* theta-alumina, +1.5% [010] uniaxial strain: rigid-ion Morse (force field) volume per atom 9 A^3/atom [observed: unstrained Al2O3 (C2/m): volume = 9.37 Å³/atom (diffraction)]
* HfTiZr<sub>2</sub>O<sub>8</sub> [No. 71]: DFT-PBE volume per atom 12 A^3/atom
* Ba<sub>4</sub>HfZr<sub>3</sub>O<sub>12</sub> [No. 229], ε<sub>biax</sub> = +2% in the (001) plane: PET-OMAD-S (machine-learned potential) volume per atom 15 A^3/atom
* zinc telluride [No. 186]: RPBE volume per atom 31 A^3/atom [observed: ZnTe (F-43m): volume = 28.08 Å³/atom (diffraction)]
* Hf<sub>2</sub>S<sub>3</sub>Se [No. 44]: r2SCAN+D3(BJ) volume per atom 23 A^3/atom
* Cd<sub>3</sub>Zn<sub>4</sub>O<sub>7</sub> [No. 44]: DFT-PBEsol volume per atom 13 A^3/atom
* HfTi<sub>4</sub>N<sub>5</sub> [No. 71]: optB88-vdW volume per atom 10 A^3/atom
* NaCrSe2 [C2/m], at 3 GPa: PET-OMat-S (machine-learned potential) (remark: not the ground state) volume per atom 20 A^3/atom [observed: NaCrSe2 (R-3m) at ambient pressure: volume = 20.34 Å³/atom (4 K, diffraction)]
* BST50 [No. 38], ε<sub>biax</sub> = -0.5% in the (010) plane: DFT-PBEsol volume per atom 12 A^3/atom
* Cs<sub>2</sub>KInI<sub>6</sub> [No. 225]: MACE-MPA-0 (machine-learned potential) volume per atom 51 A^3/atom
* magnesium oxide, ε<sub>biax</sub> = +3% in the (111) plane: CHGNet 0.3.0 (machine-learned potential) volume per atom 10 A^3/atom [observed: unstrained MgO (Fm-3m): volume = 9.35 Å³/atom (300 K, diffraction)]
* GaBAsSb [Pmm2], +1.5% uniaxial strain along [100]: DFT-PBE volume per atom 21 A^3/atom
* MgCdTe<sub>2</sub> [No. 115]: DFT-PBEsol volume per atom 34 A^3/atom
* NbMoCo<sub>6</sub> [No. 187]: SevenNet-0 (machine-learned potential) volume per atom 12 A^3/atom
* HgSb<sub>3</sub> [No. 139]: DFT (r2SCAN) volume per atom 27 A^3/atom
* 2H-tungsten diselenide [No. 194], ε<sub>biax</sub> = -1% in the (0001) plane: PET-OMat-S+D3(BJ) (machine-learned potential) volume per atom 20 A^3/atom [observed: unstrained WSe2 (P63/mmc): volume = 20.15 Å³/atom (diffraction)]